First-principles data

Ba7LaRh3 [R3m] by r2SCAN+rVV10 => atomic volume 44 Å³/atom
LaPS4 [I41/acd] by r2SCAN+rVV10 => atomic volume 25 Å³/atom
Al0.883In0.117N [P63mc], disordered solid solution by r2SCAN meta-GGA => atomic volume 11 Å³/atom
FeSi0.5Ti0.5 [Pm-3m], random alloy by r2SCAN meta-GGA => atomic volume 11 Å³/atom
ordered Cd0.5Zn0.5S [P-4m2] by r2SCAN meta-GGA => atomic volume 22 Å³/atom
ZnO0.036Se0.964 [F-43m], disordered solid solution by r2SCAN meta-GGA => atomic volume 22 Å³/atom
fersmite (calcium metaniobate) by r2SCAN meta-GGA => atomic volume 13 Å³/atom [expt.: volume 12.41 Å³/atom (diffraction)]
YAsS4 [P-1] by r2SCAN+rVV10 => atomic volume 25 Å³/atom